How well do first-principles methods describe C6H10N3O11P2Tb (C2/c)?

Volume. Measurements give 10.50 Å³/atom (103 K, diffraction). Calculations give 10.28 Å³/atom with r2SCAN+rVV10.